As measured, unstrained In2EuAs2 (P63/mmc) has a volume of 27.42 Å³/atom (90 K, diffraction). When hexagonal In₂EuAs₂ (P6₃/mmc) (-1% uniaxial strain parallel to [11̄00]) is calculated with MACE-MPA-0 (machine-learned potential), the average volume per atom is 28.5 A^3/atom.
Experimentally, FeTiO3 (R-3) has a volume of 10.53 Å³/atom (diffraction). When ilmenite FeTiO₃ (R3̄) is calculated with PET-OMat-S (machine-learned potential), the average volume per atom is 10.9 A^3/atom.
When trigonal Mo₄SSeTe₆ (P3m1) (+1.5% uniaxial strain parallel to [112̄0]) is calculated with rev-vdW-DF2, the average volume per atom is 23.9 A^3/atom.
We ran DFT-LDA on monoclinic Mo₃WN₂ (C2/m) (+1% equibiaxial strain in (010)) and found that its average volume per atom is 11.9 A^3/atom.
We ran DFT (PBEsol) on tetragonal SnBaO₂S (P4/mmm) and found that its average volume per atom is 17.7 A^3/atom.
We ran r2SCAN meta-GGA on Mo2O3Se3 (Cmm2) (at 4 GPa) and found that its average volume per atom is 21.3 A^3/atom.
We ran rev-vdW-DF2 on hexagonal CdSiSe₂ (P6̄m2) (-2% uniaxial strain parallel to [0001]) and found that its average volume per atom is 26.1 A^3/atom.
We ran rev-vdW-DF2 on trigonal MoSnS₄ (P3m1) and found that its average volume per atom is 20.4 A^3/atom.
When trigonal Ga₂AsSb (P3m1) is calculated with MACE-MPA-0 (machine-learned potential), the average volume per atom is 26.8 A^3/atom.
We ran DFT (PBEsol) on W2MoGe2Si4 (Cm) and found that its average volume per atom is 14.1 A^3/atom.
In experiments on unstrained PbTiO3 (P4mm), the volume is 12.62 Å³/atom (298 K, diffraction). We ran DFT (PBEsol) on rhombohedral PbTiO₃ (lead(II) titanate) (R3m) (-2% uniaxial strain parallel to [0001]) and found that its average volume per atom is 12.2 A^3/atom.
When trigonal CuPt (P3m1) (+0.75% equibiaxial strain in (0001)) is calculated with MEAM (force field), the average volume per atom is 13.8 A^3/atom.